Crystal  Space group  Case  Theory  Remark  Result  measured
zinc sulfide Zn21S20  No. 8  -  HSE06  -  theoretical least direct gap 3.26 eV  -
lutetium copper oxide LuCuO2  No. 166  -  HSE06  -  volume 14.7 Å³ per atom  -
rubidium calcium arsenide RbCaAs  No. 129  (001) surface plane  HSE06, as a correction to r²SCAN+rVV10  -  ionisation energy by HSE06 2.73 eV; electron affinity by HSE06 at the most stable face 0.40 eV  -
copper molybdenum oxide CuMo2O6  No. 38  -  r²SCAN+U  -  net magnetic moment 0.00 μB per atom  -
Sc5Pd4Pt5ZnSn4  No. 82  -  LDA  -  volume 17.0 Å³ per atom  -
zirconium zinc antimonide Zr6ZnSb  No. 225  -  r²SCAN+rVV10  -  formation energy -0.33 eV per atom  -
hafnium indium aluminum nitride Hf4In2AlN2  No. 194  -  r²SCAN+rVV10  -  density 10.92 g/cm³; energy above competing phases 102 meV/atom; cohesive energy 6.05 eV/atom; states at Fermi level 0.35 per eV per atom  -
ZrRuTe  F-43m  (110) surface  RPBE  on (110), nearest to Zr  barrier to splitting gaseous N2 in RPBE 2.16 eV; barrier to splitting adsorbed N2 in RPBE 2.86 eV; transition-state energy for splitting N2 in RPBE 2.16 eV  -
Y2Se3  P-3m1  -  r²SCAN+rVV10  -  net magnetic moment 0.00 μB per atom  -
Cs6ICl5  P4/mmm  -  r²SCAN+rVV10  -  theoretical band gap 4.13 eV  -
calcium gadolinium aluminate  No. 63  -  r²SCAN  -  largest atomic moment 6.85 μB; magnetisation 0.00 T; lead of parallel spins over the best other order -1 meV per magnetic atom  -
magnesium phosphide  No. 137  -  HSE06  -  theoretical least direct gap 2.11 eV  Mg3P2 (Ia-3): band gap = 1.6 eV (approximate value)
intermetallic LuTa4Re3Os2  No. 123  -  r²SCAN  -  net magnetic moment 0.00 μB per atom  -
CsCl-type TaW  -  -  r²SCAN  -  density 18.03 g/cm³; energy above competing phases 9 meV/atom; cohesive energy 8.06 eV/atom; states at Fermi level 0.78 per eV per atom  -
In2Al4AsP5  No. 8  -  r²SCAN+rVV10  -  density 3.52 g/cm³; energy above competing phases 17 meV/atom; cohesive energy 4.01 eV/atom  -
strontium tin selenide Sr2SnSe4  No. 40  -  the study of doping limits (r²SCAN+rVV10, against HSE06's band edges)  -  p-type doping limit above the valence-band top 0.69 eV; n-type doping limit below the conduction-band bottom 0.96 eV; higher doping limit 0.96 eV  -
Bi2O2(SO4)  No. 15  neutral Bi vacancy defect  r²SCAN  -  change of the net moment by a vacancy 1 μB  -
molybdenum manganese silicide Mo2MnSi2  No. 127  (211) surface plane  r²SCAN  -  work function 4.55 eV  -
thallium calcium indium telluride TlCa3InTe4  No. 164  -  r²SCAN  -  formation energy -1.37 eV per atom  -
lithium barium copper sulfide LiBaCuS2  No. 70  (012) surface plane  r²SCAN  -  surface energy 0.54 J/m²  -
MgIn4As4Te (001)  No. 12  -  r²SCAN+rVV10  -  work function 6.55 eV  -
dysprosium mercury sulfide Dy4HgS2  No. 63  -  r²SCAN  -  density 8.88 g/cm³; states at Fermi level 0.61 per eV per atom  -
CoSeO3·H2O  P21/c  -  r²SCAN+U+rVV10  -  volume 10.8 Å³ per atom  -
radium nickel boride RaNi2B2  No. 63  -  r²SCAN  -  density 7.21 g/cm³; energy above competing phases -13 meV/atom; cohesive energy 4.92 eV/atom; states at Fermi level 0.50 per eV per atom  -
CsCdHfPSe2  Cmcm  -  r²SCAN+rVV10  -  formation energy -1.08 eV per atom  -
cesium potassium lanthanum hydride Cs2KLaH6  No. 225  -  HSE06  -  formation energy -0.27 eV per atom  -
potassium metavanadate  No. 57  -  r²SCAN  -  shear modulus 11 GPa; Young's modulus 31 GPa  -
lithium barium bismuth telluride LiBa3BiTe2  No. 64  -  r²SCAN+rVV10  -  formation energy -1.60 eV per atom  -
barium manganese oxide Ba2MnO3  No. 62  -  r²SCAN  -  largest atomic moment 3.81 μB; magnetisation 0.00 T; lead of parallel spins over the best other order -49 meV per magnetic atom  -
yttrium silver aluminum oxide YAg7Al6O14  No. 148  -  HSE06  -  theoretical band gap 2.83 eV  -
quicklime  No. 194  -  r²SCAN  -  volume 13.8 Å³ per atom  CaO (Fm-3m): volume = 13.92 Å³/atom (298 K, diffraction)
scandium titanium oxide ScTi8O6  No. 13  (100) surface plane  r²SCAN  -  surface energy 1.67 J/m²  -